First-principles data

- rhombohedral Ba2BiO6Sb: MACE-MPA-0 (machine-learned potential) cell volume per atom 16 Å3/atom [observed: volume = 15.66 Å³/atom (diffraction)]
- β-PtO2 in Pnnm: PET-OMAD-S (machine-learned potential) cell volume per atom 11 Å3/atom
- HgTe2Zn in P3m1, #156: r²SCAN cell volume per atom 32 Å3/atom
- F6MgPb in Fm-3m, #225: DD-r2SCANH theoretical band gap 9.2 eV
- Au3Cu2V in P4/mmm, #123: PBEsol (remark: not the ground state; doubtful) basal-plane ρλ 7.723 10⁻¹⁶ Ω m², (ρλ)_c 11.81 10⁻¹⁶ Ω m², polycrystalline Poisson's ratio ν (Hill average) 0.390, longitudinal wave velocity of the polycrystalline aggregate 4.004 km/s, shear sound speed (polycrystalline) 1.702 km/s, Debye temperature from elastic constants 235.3 K
- NbV4Zr in F-43m, #216, +0.5% uniaxial strain parallel to [111]: PBEsol cell volume per atom 15 Å3/atom
- AsFe5 in Cmmm, #65: LDA total magnetic moment per atom 1.6 μ_B/atom
- Ba2Rh in Fm-3m, #225, fixed Sr2Rh cell: optB88-vdW density of states within about 0.2 eV of the Fermi energy 0.650 states/eV per atom, mean Fermi speed 5.271 10⁵ m/s
- BaCuO4 in P-1, #2: HSE06 theoretical band gap 2.3 eV
- F3FrK2 in P-3m1, #164: HSE06 cell volume per atom 23 Å3/atom
- GeSb2SeTe3 in R3m: SCAN (remark: doubtful: it includes the strain energy of another functional's geometry) E_form -0.1 eV/atom
- AuBaSnZn2 in I4mm, #107: PET-MAD-S 1.6 (machine-learned potential) E_form -0.5 eV/atom
- HfS3Se3V2 in P3m1, #156, fixed HfSn2S3Se3 cell: HSE06+D3(BJ) theoretical band gap 0.0 eV
- L12-ordered Fe3Pt, -1.5% biaxial strain parallel to (111): HSE06 total magnetic moment per atom 2.4 μ_B/atom [observed: unstrained Fe3Pt (Cu3Au type, Pm-3m): saturation moment per atom = 2.24 μB (0 K, ordered state)]
- CKO3 in R-3c, #167: HISS (remark: without LO-TO splitting) ω_max(Γ) 1491 1/cm
- As2Bi4S3Se in Cm, #8: PBEsol0 cell volume per atom 25 Å3/atom